First-principles data

MnCoFe3Ni3 (I4mm, #107); MEAM (force field); volume per atom 11.5 Å³ per atom
LaY3Si4 (Amm2); MACE-MPA-0 (machine-learned potential); volume per atom 22.8 Å³ per atom
PbTe (Cmcm, #63); PET-OMAD-S (machine-learned potential); volume per atom 34.0 Å³ per atom; vs measured: PbTe (Fm-3m): volume = 33.90 Å³/atom (diffraction)
FeNi6 (I4/mmm, #139); EAM (force field); volume per atom 10.7 Å³ per atom
UOs2 (P63/mmc); GGA-PBEsol; volume per atom 17.0 Å³ per atom; vs measured: UOs2 (Fd-3m): volume = 17.68 Å³/atom (diffraction)
ordered BaAgCuSe1.5S0.5 (Cm, #8); LDA; volume per atom 22.2 Å³ per atom
Ti3Co5Al2 (P4/mmm, #123); r²SCAN (remark: doubtful); volume per atom 12.6 Å³ per atom
TaW4Mo4 (I4/mmm, #139); EAM (force field); volume per atom 16.0 Å³ per atom